Computed values

TiBrI<sub>2</sub> [Ama2, no. 40] | r²SCAN+D3(BJ) | formation energy: -1.3 eV atom⁻¹
zirconium tantalum molybdenum sulfide (ZrTaMo<sub>2</sub>S<sub>8</sub>) [Pmm2, no. 25] | MS-PBEl | density of states within about 0.4 eV of the Fermi energy: 0.480 states/eV per atom
hcp Ni [P63/mmc], +2.25% shear strain between [0001] and [1-100] | rMS-RPBEl | density of states within about 0.2 eV of the Fermi energy: 1.204 states/eV per atom | Fermi-surface average of v<sub>F</sub>: 3.285 10⁵ m/s | spin polarization near the Fermi level: -73.25 % | largest local magnetic moment (spin contribution): 0.713 Bohr magnetons | E<sub>strain</sub>: 1.206 meV per atom | τ: 1.599 GPa; vs lab value: unstrained Ni (Fm-3m): ordered moment 0.62 μB (for Ni, neutron scattering)
strontium tantalum nitride (Sr<sub>3</sub>TaN<sub>3</sub>) [Cmcm, no. 63] | DFT-PBEsol | volume per atom: 20 Å³/atom
HfO2 [P42/nmc], -1.6% uniaxial strain along [110] | DFT-r2SCAN (remark: doubtful) | orientationally averaged effective hole mass (harmonic average): 1.193 m0
intermetallic Ti<sub>5</sub>VFe<sub>6</sub> [Immm, no. 71] | DFT-PBEsol | magnetic moment: 0.0 μ_B/atom
Na2CuSbS4 [Amm2], +3% biaxial strain in the (001) plane | DFT-PBEsol | volume per atom: 25 Å³/atom
ordered In<sub>0.75</sub>Ga<sub>0.25</sub>Te<sub>0.75</sub>Se<sub>0.25</sub> [Cm, no. 8], +1.5% uniaxial strain along [010] | DFT-r2SCAN | unit-cell parameter a: 14.18 Å | cell length b: 4.370 Å | c-axis length: 7.384 Å | D<sub>calc</sub>: 6.468 g/cm3 | mean nearest-neighbor separation: 2.947 Å | minimum distance from Se to its nearest neighbors: 2.905 Å
barium rhodium iridium silicide (BaRhIrSi<sub>2</sub>) [I-4m2, no. 119] | SCAN+rVV10 | density of states within about 0.2 eV of the Fermi energy: 0.222 states/eV per atom
ordered Zn<sub>4</sub>Al<sub>0.5</sub>Ga<sub>0.5</sub> [C2/m, no. 12] | HISS | volume per atom: 15 Å³/atom
intermetallic CoSn [Pm-3m, no. 221] | DFT (LDA) | volume per atom: 15 Å³/atom
manganese germanide (Mn<sub>2</sub>Ge) [P6<sub>3</sub>/mmc, no. 194], -3% uniaxial strain along [0001] | DFT-PBEsol | magnetic moment: 1.3 μ_B/atom
Zr2NbWN4 [C2/m] | SevenNet-l3i5 (machine-learned potential) | lowest optical phonon frequency at Γ (imaginary shown as negative): -44.98 1/cm
cinnabar (HgS) [P3221], +4.5% shear strain between [1-100] and [11-20] | r²SCAN+D3(BJ) | conduction-band effective mass: 0.59 m0; vs lab value: unstrained HgS (β, F-43m): electron mass 0.028 m_e
Ti3VC4 [Cmmm] | DFT-HSE06 | density of states within about 0.2 eV of the Fermi energy: 0.192 states/eV per atom
C<sub>10</sub>H<sub>8</sub>I<sub>2</sub>N<sub>2</sub>Pt [C2/c, no. 15], at 1 GPa | r²SCAN+D3(BJ) | volume per atom: 12 Å³/atom; vs lab value: C10H8I2N2Pt (C2/c) at ambient pressure: volume 13.24 Å³/atom (295 K, diffraction)
lead tin zinc sulfide (Pb<sub>2</sub>SnZnS<sub>4</sub>) [Pm, no. 6], at 8 GPa | DFT-PBEsol | volume per atom: 22 Å³/atom
intermetallic ScPdGa [P-6m2, no. 187] | DFT-r2SCAN | lowest optical phonon frequency at Γ (imaginary shown as negative): 103.8 1/cm
Mn<sub>2</sub>RuC<sub>6</sub>As<sub>6</sub> [P-31m, no. 162] | DFT-r2SCAN (remark: not the ground state) | volume per atom: 22 Å³/atom
Fe<sub>2</sub>Rh<sub>8</sub>Zn<sub>2</sub>SnPb<sub>3</sub> [I4/mmm, no. 139], +0.8% uniaxial strain along [001] | DFT-PBEsol | density of states within about 0.4 eV of the Fermi energy: 0.687 states/eV per atom | spin polarization near the Fermi level: -54.13 % | largest local magnetic moment (spin contribution): 3.166 Bohr magnetons | E<sub>strain</sub>: 0.291 meV per atom | tension-positive uniaxial stress: 0.873 GPa
lanthanum manganese aluminum oxide (La<sub>2</sub>MnAlO<sub>6</sub>) [R-3, no. 148] | PBEsol+SOC | magnetic moment: 0.4 μ_B/atom
zirconium zinc cadmium nitride (Zr<sub>4</sub>ZnCdN) [P-1, no. 2], on the lattice of Zr4ZnCdO | DFT-r2SCAN | mean nearest-neighbor separation: 2.356 Å | average nearest-neighbor distance at the 6-coordinate N site: 2.261 Å
ZnGa<sub>2</sub>S<sub>2</sub>TeSe [P1, no. 1] | DFT-PBEsol | volume per atom: 24 Å³/atom
LiNbRuGe [F-43m] | DFT-PBEsol (remark: without LO-TO splitting) | ω<sub>max</sub>(Γ): 440 1/cm